First-principles data

trigonal WMoN2 in P3m1, #156, neutral missing N atom (site 3 of 4), calculated in a cell of 32 atoms
functional: DFT (PBE)
density of states within about 0.4 eV of the Fermi energy: 0.373 states/eV per atom

marcasite-type ruthenium diarsenide in Pnnm, #58
functional: DFT (PBEsol)
cell parameter a: 5.433 Å
lattice parameter b: 6.170 Å
unit-cell edge length c: 2.966 Å
lab value: a = 5.41, b = 6.17 Å (on the paper's own axes)